Calculated properties

MoC (molybdenum monocarbide) (I41md)
functional: r²SCAN, at 300 K with vibrations
r2SCAN volume at room temperature including vibrational effects: 10.42 Å^3/atom

Lu3InC (Pm-3m)
functional: r²SCAN, at 300 K with vibrations
r2SCAN volume at room temperature including vibrational effects: 21.69 Å^3/atom

NaCl (table salt)
functional: r²SCAN+rVV10, at 300 K with vibrations
r2SCAN volume at room temperature including vibrational effects: 22.31 Å^3/atom
expt.: volume = 22.42 Å³/atom (295 K, diffraction)

TiMo3B8 (P21/m)
functional: r²SCAN, at 300 K with vibrations
r2SCAN volume at room temperature including vibrational effects: 8.95 Å^3/atom

RbRaAs (F-43m)
functional: r²SCAN, at 300 K with vibrations
r2SCAN volume at room temperature including vibrational effects: 44.97 Å^3/atom

Ti4NbAl (P21/m)
functional: r²SCAN, at 300 K with vibrations
r2SCAN volume at room temperature including vibrational effects: 17.21 Å^3/atom

CdIn2SnSb4 (I-42m)
functional: r²SCAN+rVV10, at 300 K with vibrations
r2SCAN volume at room temperature including vibrational effects: 34.73 Å^3/atom

Pa2GeS (P4/mmm)
functional: r²SCAN, at 300 K with vibrations
r2SCAN volume at room temperature including vibrational effects: 23.18 Å^3/atom

CoAlB3O7(OH) (Fmm2)
functional: r²SCAN, at 300 K with vibrations
r2SCAN volume at room temperature including vibrational effects: 7.16 Å^3/atom

HfTi2S6 (P-31m)
functional: r²SCAN+rVV10, at 300 K with vibrations
r2SCAN volume at room temperature including vibrational effects: 20.69 Å^3/atom

K2Sn2Se3 (P213)
functional: r²SCAN, at 300 K with vibrations
r2SCAN volume at room temperature including vibrational effects: 32.68 Å^3/atom

Na5Nd3Bi2O10 (P-1)
functional: r²SCAN+rVV10, at 300 K with vibrations
r2SCAN volume at room temperature including vibrational effects: 15.29 Å^3/atom